DFT results

Os₃Te₈ (R3̄, #148) | r2SCAN+rVV10 | V/N: 24.6 Å^3/atom
hexagonal WC (P6̄m2, #187), NM calculation | r2SCAN | V/N: 10.4 Å^3/atom [experiment: WC (P-6m2): volume = 10.38 Å³/atom (diffraction)]
pyrochlore Lu₂Hf₂O₇ | r2SCAN | V/N: 12.7 Å^3/atom
Al2AsP (P-4m2) | r2SCAN | V/N: 21.7 Å^3/atom
Ta₅Ru₆Rh (Immm, #71) | r2SCAN | V/N: 15.4 Å^3/atom
LaFeGe₃ (I4mm, #107) | r2SCAN | V/N: 19.3 Å^3/atom [experiment: volume = 19.01 Å³/atom (295 K, diffraction)]
Ca5Zn3 (I4/mcm) | r2SCAN | V/N: 29.3 Å^3/atom
Mg₇In₈MoF₄₀ (P1̄, #2) | r2SCAN0 | V/N: 13.2 Å^3/atom
V₆₄SnSi₃₁C₃₂ (P6̄m2, #187) | r2SCAN | V/N: 11.2 Å^3/atom
chalcopyrite CdGeP₂ | HSE06 | V/N: 22.5 Å^3/atom [experiment: volume = 22.15 Å³/atom (diffraction)]
La₂Pt₃CuSi₄ (P4̄m2, #115) | r2SCAN | V/N: 18.1 Å^3/atom
Ag₂Ga₂Se₃S (C2, #5) | r2SCANh | V/N: 23.8 Å^3/atom
ThFe₅Al₇ (Imm2, #44) | r2SCAN | V/N: 14.9 Å^3/atom
Cd₄ZnS₅ (I4̄m2, #119) | r2SCAN+rVV10 | V/N: 23.8 Å^3/atom
Zr₃Cu₃O (Fd3̄m, #227) | r2SCAN | V/N: 14.8 Å^3/atom
Ag2CdSiTeS3 (Cm) | r2SCAN | V/N: 24.2 Å^3/atom
FeRhSb₄ (P1̄, #2) | r2SCAN | V/N: 21.7 Å^3/atom
Sc₂Fe₃Ir (P6₃/mmc, #194) | r2SCAN | V/N: 15.2 Å^3/atom
double perovskite Tb₂NiMnO₆ | r2SCAN+U | V/N: 10.9 Å^3/atom
HfNbC₂ (R3̄m, #166) | r2SCAN | V/N: 11.8 Å^3/atom
K₄GeSe₄ (P2₁, #4) | r2SCAN+rVV10 | V/N: 31.3 Å^3/atom
AlV₄Te₈ (C2/m, #12) | r2SCAN+rVV10 | V/N: 25.3 Å^3/atom
Ca₅Ni₂Sb (I4/mcm, #140) | r2SCAN | V/N: 27.0 Å^3/atom
Mn₅Al₂Ge (I4/mmm, #139) | r2SCAN | V/N: 13.8 Å^3/atom
IrCu₆₃ (Fm3̄m, #225), NM calculation | r2SCAN | V/N: 11.5 Å^3/atom
TiTe5 (Cmcm) | r2SCAN+D3 | V/N: 31.8 Å^3/atom
La4Ir6O19 (I23) | r2SCAN | V/N: 12.8 Å^3/atom
Au₂GaBO₄ (I4̄, #82) | r2SCAN | V/N: 11.5 Å^3/atom
zircon LuVO₄ | r2SCAN+rVV10 | V/N: 12.6 Å^3/atom [experiment: volume = 12.80 Å³/atom (298 K, diffraction)]
Al2Ti5N3 (R-3m) | r2SCAN | V/N: 12.3 Å^3/atom
BeHfTe (P4/nmm, #129) | r2SCAN+rVV10 | V/N: 21.4 Å^3/atom
YNi9Si3 (C2/m) | r2SCAN | V/N: 11.8 Å^3/atom